Ca6Si2O in Fm-3m, cubic by vdW-DF-cx → theoretical smallest direct gap 0.274 eV
ScCu2YO4 in P-3m1, trigonal by HSE06 → theoretical smallest direct gap 3.829 eV
Mg3ZnO4 in C2/m, monoclinic, (010) in-plane biaxial strain of -1.6% by LDA → theoretical smallest direct gap 3.953 eV
Mg4HgS2Se3 in R3m, +2.4% shear strain between [11-20] and [0001] by M06-SX → theoretical smallest direct gap 1.896 eV
Rb2SnHg2Te4 in C2/m, monoclinic by HSEsol → theoretical smallest direct gap 1.216 eV, hole mass (harmonic mean over directions) 0.645 m_e
KGaSe2 in I-42d, tetragonal by B1WC → theoretical smallest direct gap 2.785 eV
Mg2SeTe in I-42d, tetragonal, (001) in-plane biaxial strain of +1.2% by mTASK → theoretical smallest direct gap 4.931 eV
bismuth selenide bromide in P6_3mc, hexagonal by r²SCAN+D3(BJ) → theoretical smallest direct gap 1.632 eV [experiment: BiSeBr (Pnma): smallest direct gap = 1.54 eV (film, room-temperature photoluminescence peak)]
RbSrAs in P4/nmm, tetragonal by WC+SOC → theoretical smallest direct gap 0.818 eV
Rb2InAlS4 in P2/m, monoclinic by optPBE-vdW → theoretical smallest direct gap 1.990 eV
CdZn2Se3 in Imm2, at 4 GPa by HSE06 → theoretical smallest direct gap 2.182 eV
Be2SSe in P-4m2, tetragonal, at a pressure of 8 GPa by HSE12s → theoretical smallest direct gap 3.427 eV